| compound | symmetry | expt. | theory | average volume per atom [Å^3/atom] |
|---|---|---|---|---|
| LaTa2Ir2 intermetallic | I4/mmm | - | r²SCAN | 21.2 |
| Ti2NbBi | P4/mmm | - | r²SCAN | 18.9 |
| magnesium platinum antimonide Mg3Pt12Sb | P4/mmm | - | r²SCAN | 15.5 |
| orthorhombic magnesium germanium nitride | - | - | r²SCAN | 11.7 |
| MnGaAl2 intermetallic | P42/mnm | - | r²SCAN | 16.3 |
| strontium gallium nitride Sr3Ga2N4 | Pnna | - | r²SCAN | 16.1 |
| titanium vanadium gallium carbide TiV2GaC2 | P63/mmc | - | r²SCAN | 11.3 |
| iron boride Fe5B6 | Cmmm | - | r²SCAN | 7.9 |
| MgCdZn2Te4 | I-4 | - | HSE | 31.7 |
| tungsten aluminum silicide W2AlSi3 | P4mm | - | r²SCAN | 13.8 |
| Nb5Ga3 | I4/mcm | volume = 16.78 Å³/atom (diffraction) | r²SCAN | 16.8 |
| zinc manganite | I41/amd | volume = 10.80 Å³/atom (diffraction) | r²SCAN | 10.8 |
| Ag2ZnAl intermetallic | Pmm2 | - | r²SCAN | 16.1 |
| In6PtGe2O9 | Fm-3m | volume = 14.14 Å³/atom (293 K, diffraction) | r²SCAN | 14.3 |
| germanium monoxide | P212121 | - | r²SCAN | 15.4 |
| high-temperature hexagonal barium aluminate | - | volume = 14.88 Å³/atom (diffraction) | r²SCAN+rVV10 | 14.7 |
| urea (CH4ON2) | P-421m | volume = 9.11 Å³/atom (293 K, diffraction) | r²SCAN+rVV10 | 8.7 |
| strontium osmium oxide Sr4Os6O19 | I23 | - | r²SCAN | 13.4 |
| sodium zinc bromide Na2ZnBr4 | Pnma | volume = 29.81 Å³/atom (diffraction) | HSE | 30.8 |
| CsGa7 | R-3m | volume = 22.97 Å³/atom (diffraction) | r²SCAN | 23.0 |
| LuIn2Sn intermetallic | P4/mmm | - | r²SCAN | 24.2 |
| thallium scandium sulfide TlScS2 | P63/mmc | - | r²SCAN+rVV10 | 22.8 |
| calcium chromium fluoride CaCrF6 | R-3 | volume = 14.54 Å³/atom (diffraction) | r²SCANh | 14.3 |
| CaPtGa3 intermetallic | I4mm | - | r²SCAN | 19.3 |